First-principles data

* (010)-oriented Ge5SSe2Te2 surface [#8], 8.0 Å film: DFT-HSE06 ionization energy 5.0 eV
* K2Sb4S7 [#15]: DFT-r2SCAN lattice constant a 10.21 Å, lattice constant b 8.063 Å, lattice constant c 17.73 Å; vs lab value: a = 10.13, b = 7.95, c = 17.63 Å (crystal structure determination, on the paper's own axes)
* Ag3Zn2 [#166], mercury atom occupying a zinc lattice site, 1 in 14: DFT-PBE lattice constant a 2.919 Å, lattice constant c 34.64 Å, mean distance from the doped site to its 12 nearest neighbours 2.931 Å, change in volume per atom 1.401 %
* Sn2SiGeO8 [#6]: HSE06@PBE theoretical band gap 2.9 eV
* ordered InSe0.5S0.5 [#160], sheet, 4 layers: PBE+D3(BJ) cleavage energy 0.3 J/m²
* Si2CO6 [C222]: MACE-MPA-0 (machine-learned potential) formation energy -2.2 eV per atom
* Y2CSe, (11-20) film, about 7 Å thick (on the ordered crystal's own axes), with S for the outermost Se: DFT-PBE ionization energy 3.2 eV
* CdAl4 [#166], neutral aluminum monovacancy (next to 9 Al and 3 Cd), 35-atom cell, Cd-rich: PET-OMat-S (machine-learned potential) formation energy 0.5 eV